Formula	Symmetry	System	lab value	Method	Remark	Result
Cd4SnSe5	I4/mmm	+1% uniaxial deformation along [110]	-	r2SCAN	-	lowest optical phonon at the zone centre (negative if imaginary) 32.03 cm⁻¹
Ti2NbSi2	P4/mbm	-	-	WC	-	volume 15.2 Å³ per atom
Ta3MoSi2C2	P3m1	-	-	PBEsol	-	formation energy -0.52 eV per atom
Cd3AsBr3	Pm	-	-	r2SCAN	doubtful	mean electronic relative permittivity 4.638; long-wavelength refractive index (mean over directions) 2.154
BaRhCoAs2	F222	-	-	SOGGA	-	volume 19.4 Å³ per atom
Na3IF2	P-3m1	-	-	LDA	doubtful	hole mass (harmonic mean over directions) 0.472 m_e
ScIn3S6	R3	-	-	r²SCAN+D3(BJ)	-	mean electronic relative permittivity 7.738; long-wavelength refractive index (mean over directions) 2.782; birefringence (extraordinary less ordinary index) -0.021
NiCd	Pnma	-	-	r2SCAN	-	lowest optical phonon at the zone centre (negative if imaginary) 57.20 cm⁻¹
SrZn2	P6/mmm	-	-	BEEF-vdW	-	lowest optical phonon at the zone centre (negative if imaginary) 86.21 cm⁻¹
WPd2Ag	P4/mmm	-	-	PBEsol	-	phonon-limited resistivity at 300 K 9.3 μΩ cm
V2CGa	P63/mmc	-	-	SCAN	doubtful: it includes the strain energy of another functional's geometry	formation energy -0.59 eV per atom
Pb3Bi2S6	R-3m	-	-	rVV10	-	bulk modulus 45 GPa
MgCN2	R-3m	-	-	PBE0	-	volume 10.9 Å³ per atom
Pb2AlTaO6	Fm-3m	-2% biaxial strain parallel to (001)	-	r2SCAN	-	energy relative to the unstrained cell 10.38 meV/atom; mean in-plane stress, positive in tension -6.879 GPa
Ir5Pt3	P4/mmm	in the unit cell of Ir5Rh3	-	HSE06	without LO-TO splitting	highest zone-center phonon 227 cm⁻¹
PbGe	Pmm2	in the unit cell of SnGe	-	r2SCAN	-	calculated band gap 0.00 eV
Ga7As6Sb	I-4m2	-	-	r2SCAN	-	hole mass (harmonic mean over directions) 0.109 m_e
BaGeN	R-3m	-	-	LDA	-	formation energy -0.09 eV per atom
Mo2Rh	Fd-3m	-	-	HSE06	-	density of states within about 0.2 eV of the Fermi level 0.448 states/eV per atom
Na2Ga2Se3Te	C2	-	-	SCAN0	-	calculated band gap 3.54 eV
MgVO3	Cmcm	+1.6% biaxial strain in the (100) plane	-	HSE06	-	largest spin moment on one atom 0.790 μB; energy relative to the unstrained cell 6.110 meV/atom; mean in-plane stress, positive in tension 4.339 GPa
Sn4GeS5	R-3m	-	-	PBEsol	-	shear modulus (Hill average) 36.05 GPa; Young's modulus (Hill average) 90.83 GPa; elastic constant C11 108.0 GPa; elastic constant C12 30.52 GPa; elastic constant C13 49.36 GPa; elastic constant C33 93.06 GPa
Ga4AsBi3	I-42m	-	-	r2SCAN	-	lattice constant a 6.180 Å; lattice constant c 12.33 Å; density 6.915 g/cm³; mean distance to the nearest neighbour 2.587 Å; mean distance from Ga to its 4 nearest neighbours 2.678 Å
MnO	P42/mmc	-	MnO (Fm-3m): band gap 4.1 eV (powder, O K-edge x-ray emission and absorption)	HSE06	not the ground state	calculated band gap 0.00 eV